[r2SCAN] SiO2 (I-42d), +3% uniaxial strain along [110], other dimensions held: static dielectric constant = 3.7 [lab value: unstrained SiO2 (phase not stated): static permittivity = 3.9]
[r2SCAN] AgCd2GaSe4 (I-42m) (remark: doubtful): static dielectric constant = 10.4
[PBEsol] AgAlS2SnTe2 (C2) (remark: doubtful): static dielectric constant = 12.6
[PBEsol] Rb2Li2CaZnSe4 (C222), +2.25% shear strain between [010] and [001]: static dielectric constant = 10.9
[PBEsol] LaO4P (I4_1/a): static dielectric constant = 16.8 [lab value: LaO4P (P21/c): static permittivity = 10.4 (polycrystal, microwave resonance)]
[PBEsol] ordered Mg0.5Hg0.25Zn0.25Te (Pmm2) (remark: doubtful): static dielectric constant = 11.9
[r2SCAN] ordered CdS0.75Se0.25 (Cm): static dielectric constant = 9.2
[r2SCAN] ordered Zn0.5Cd0.5S (P-4m2): static dielectric constant = 9.0
[r2SCAN+D3(BJ)-ATM] AlO3Sc (P2_1/m), under biaxial strain of +3% in the (100) plane: static dielectric constant = 10.5
[r2SCAN] wolframite-type MgMoO4, (001) plane strained biaxially by -3.6%, remaining dimensions unchanged: static dielectric constant = 14.2 [lab value: unstrained MgMoO4 (C2/m): static permittivity = 7.07 (ceramic, microwave frequency)]
[PBEsol] Cd6S5Se (P31m) (remark: doubtful): static dielectric constant = 9.9
[r2SCAN] Br2CaCl2 (P-1): static dielectric constant = 8.5
[r2SCAN] NbO4Y (P2/c), 2.5 GPa: static dielectric constant = 16.2
[r2SCAN] 21R-CSi, +3.6% uniaxial strain parallel to [1-100]: static dielectric constant = 10.1 [lab value: unstrained CSi (6H): static permittivity = 10.2 (20 K, at 1-100 kHz)]
[r2SCAN] BaCl4F2Si (I4/mmm): static dielectric constant = 6.8
[PBEsol] β-HfMo2O8 (C2/c), +2% biaxial strain in the (001) plane: static dielectric constant = 13.8